DFT results

Q: What does r2SCAN meta-GGA give for FeSi2 (space group C2/m)?
A: The shear modulus is 110 GPa, the modulus of elasticity in tension is 274 GPa, the lateral contraction ratio ν is 0.24, the D_calc is 5.15 g/cm^3, the bulk modulus of elasticity is 170 GPa and the elastic anisotropy (universal index) is 0.89.
When FeSi2 (Cmce) is measured, the Young's modulus is 205 GPa and the bulk modulus is 243.5 GPa. When FeSi2 (β, Cmce) is measured, the density is 4.93 g/cm³ (300 K).

Task: estimate the r2SCAN+U result for Fe12O13 (space group P1).
Answer: shear modulus 66.9 GPa, modulus of elasticity in tension 176 GPa, lateral contraction ratio ν 0.32, D_calc 5.60 g/cm^3, bulk modulus of elasticity 161 GPa and elastic anisotropy (universal index) 0.08

Task: estimate the r2SCAN meta-GGA result for orthorhombic Ni2Ge.
Answer: shear modulus 48.1 GPa, modulus of elasticity in tension 133 GPa, lateral contraction ratio ν 0.38, D_calc 9.10 g/cm^3, bulk modulus of elasticity 180 GPa and elastic anisotropy (universal index) 0.30

Task: estimate the r2SCAN meta-GGA result for Ni8RuSe8 (space group Fm-3m).
Answer: shear modulus 51.5 GPa, modulus of elasticity in tension 135 GPa, lateral contraction ratio ν 0.31, D_calc 7.01 g/cm^3, bulk modulus of elasticity 115 GPa and elastic anisotropy (universal index) 0.14

Task: estimate the r2SCAN meta-GGA result for Zr5Zn4Si4 (space group I4/m).
Answer: shear modulus 75.0 GPa, modulus of elasticity in tension 188 GPa, lateral contraction ratio ν 0.26, D_calc 6.25 g/cm^3, bulk modulus of elasticity 128 GPa and elastic anisotropy (universal index) 0.19

Q: What does r2SCAN meta-GGA give for cubic pyrochlore Cd2Nb2O7?
A: The shear modulus is 86.4 GPa, the modulus of elasticity in tension is 221 GPa, the lateral contraction ratio ν is 0.28, the D_calc is 6.19 g/cm^3, the bulk modulus of elasticity is 165 GPa and the elastic anisotropy (universal index) is 0.02.
Experimentally, it has a density of 6.2 g/cm³ (cubic).

Q: What does r2SCAN meta-GGA give for Er2NiSn6 (space group Cmmm)?
A: The shear modulus is 45.0 GPa, the modulus of elasticity in tension is 111 GPa, the lateral contraction ratio ν is 0.24, the D_calc is 8.60 g/cm^3, the bulk modulus of elasticity is 70.4 GPa and the elastic anisotropy (universal index) is 0.21.

Q: What does r2SCAN meta-GGA give for TiTa4W5 (space group P4/mmm)?
A: The shear modulus is 65.5 GPa, the modulus of elasticity in tension is 180 GPa, the lateral contraction ratio ν is 0.38, the D_calc is 16.9 g/cm^3, the bulk modulus of elasticity is 243 GPa and the elastic anisotropy (universal index) is 0.08.

Q: What does r2SCAN meta-GGA give for CaY2Zr3N6 (space group C2/m)?
A: The shear modulus is 151 GPa, the modulus of elasticity in tension is 363 GPa, the lateral contraction ratio ν is 0.20, the D_calc is 6.06 g/cm^3, the bulk modulus of elasticity is 204 GPa and the elastic anisotropy (universal index) is 0.02.

Task: estimate the r2SCAN+U result for MnSe2O5 (space group C2/c).
Answer: shear modulus 23.7 GPa, modulus of elasticity in tension 60.3 GPa, lateral contraction ratio ν 0.27, D_calc 4.27 g/cm^3, bulk modulus of elasticity 37.6 GPa and elastic anisotropy (universal index) 1.8
Experiment gives MnSe2O5 (ZnSe2O5 type, Pbcn) a density of 4.2 g/cm³ (single crystal).

Q: What does r2SCAN meta-GGA give for Nd2(C2O4)(HPO3)2·4H2O (space group P-1)?
A: The shear modulus is 20.0 GPa, the modulus of elasticity in tension is 51.4 GPa, the lateral contraction ratio ν is 0.29, the D_calc is 3.02 g/cm^3, the bulk modulus of elasticity is 32.3 GPa and the elastic anisotropy (universal index) is 2.7.

Task: estimate the r2SCAN meta-GGA result for TiMoP2 (space group P-3m1).
Answer: shear modulus 121 GPa, modulus of elasticity in tension 297 GPa, lateral contraction ratio ν 0.22, D_calc 5.78 g/cm^3, bulk modulus of elasticity 171 GPa and elastic anisotropy (universal index) 1.2

Q: What does r2SCAN meta-GGA give for CdSbS2Br (space group C2/m)?
A: The shear modulus is 19.1 GPa, the modulus of elasticity in tension is 48.0 GPa, the lateral contraction ratio ν is 0.26, the D_calc is 4.97 g/cm^3, the bulk modulus of elasticity is 30.4 GPa and the elastic anisotropy (universal index) is 0.57.

Q: What does r2SCAN meta-GGA give for Sr6NiAu2 (space group R-3)?
A: The shear modulus is 8.7 GPa, the modulus of elasticity in tension is 22.3 GPa, the lateral contraction ratio ν is 0.28, the D_calc is 4.48 g/cm^3, the bulk modulus of elasticity is 17.1 GPa and the elastic anisotropy (universal index) is 0.54.

Task: estimate the r2SCAN meta-GGA result for čejkaite (Na4UO2(CO3)3) (space group Cc).
Answer: shear modulus 21.5 GPa, modulus of elasticity in tension 55.5 GPa, lateral contraction ratio ν 0.29, D_calc 3.78 g/cm^3, bulk modulus of elasticity 41.3 GPa and elastic anisotropy (universal index) 1.4
In the lab, Na4UO2(CO3)3 (čejkaite) shows a density of 3.766 g/cm³ (X-ray density).

Task: estimate the r2SCAN meta-GGA result for rhabdophane-type SmPO4 (space group P6422).
Answer: shear modulus 58.4 GPa, modulus of elasticity in tension 149 GPa, lateral contraction ratio ν 0.28, D_calc 4.53 g/cm^3, bulk modulus of elasticity 110 GPa and elastic anisotropy (universal index) 0.27
In experiments on SmPO4 (P21/c), the shear modulus is 62 GPa (polycrystal), the Young's modulus is 160 GPa (polycrystal) and the bulk modulus is 127 GPa (polycrystal).

Task: estimate the r2SCAN meta-GGA result for Tb2Ni12P7 (space group P-6).
Answer: shear modulus 79.5 GPa, modulus of elasticity in tension 209 GPa, lateral contraction ratio ν 0.31, D_calc 8.02 g/cm^3, bulk modulus of elasticity 186 GPa and elastic anisotropy (universal index) 0.02

Q: What does r2SCAN+U give for GaAlV2O6 (space group R3)?
A: The shear modulus is 80.2 GPa, the modulus of elasticity in tension is 215 GPa, the lateral contraction ratio ν is 0.34, the D_calc is 5.06 g/cm^3, the bulk modulus of elasticity is 228 GPa and the elastic anisotropy (universal index) is 0.55.

Q: What does r2SCAN+rVV10 give for C9H12N2O3 (space group P-1)?
A: The shear modulus is 6.5 GPa, the modulus of elasticity in tension is 16.9 GPa, the lateral contraction ratio ν is 0.31, the D_calc is 1.49 g/cm^3, the bulk modulus of elasticity is 14.2 GPa and the elastic anisotropy (universal index) is 2.1.

Q: What does r2SCAN+rVV10 give for BiSbTe (space group Pnma)?
A: The shear modulus is 18.4 GPa, the modulus of elasticity in tension is 45.5 GPa, the lateral contraction ratio ν is 0.23, the D_calc is 7.67 g/cm^3, the bulk modulus of elasticity is 26.5 GPa and the elastic anisotropy (universal index) is 0.76.

Task: estimate the r2SCAN meta-GGA result for MnPt4Al3 (space group R-3m).
Answer: shear modulus 40.6 GPa, modulus of elasticity in tension 113 GPa, lateral contraction ratio ν 0.40, D_calc 13 g/cm^3, bulk modulus of elasticity 180 GPa and elastic anisotropy (universal index) 4.9

Q: What does r2SCAN meta-GGA give for La2Ir2Al (space group Immm)?
A: The shear modulus is 25.2 GPa, the modulus of elasticity in tension is 69.9 GPa, the lateral contraction ratio ν is 0.39, the D_calc is 10.2 g/cm^3, the bulk modulus of elasticity is 104 GPa and the elastic anisotropy (universal index) is 1.3.

Q: What does r2SCAN+rVV10 give for AgInAl4Te8 (space group C2)?
A: The shear modulus is 18.1 GPa, the modulus of elasticity in tension is 46.0 GPa, the lateral contraction ratio ν is 0.27, the D_calc is 5.02 g/cm^3, the bulk modulus of elasticity is 33.3 GPa and the elastic anisotropy (universal index) is 0.94.

Q: What does r2SCAN+rVV10 give for Ba2SnTe3 (space group P-3m1)?
A: The shear modulus is 19.6 GPa, the modulus of elasticity in tension is 49.8 GPa, the lateral contraction ratio ν is 0.27, the D_calc is 5.45 g/cm^3, the bulk modulus of elasticity is 36.0 GPa and the elastic anisotropy (universal index) is 2.5.